DFT (PBE) gives RbMgSb (P4/nmm) a net moment of 0.0 μB/atom. Experimentally, FeCl2 (R-3m) has a saturation moment per atom of 1.467 μB (single crystal, in a saturating field, 4.2 K, saturation magnetisation above the metamagnetic transition). r2SCAN+U+rVV10 gives ferrous chloride (C2/m) a net moment of 0.0 μB/atom. DFT (PBE) predicts that Ti2Rh6B (Fm-3m) has a net moment of 0.0 μB/atom. DFT (PBEsol) gives BaGa2SnSe6 (P1) a net moment of 0.0 μB/atom.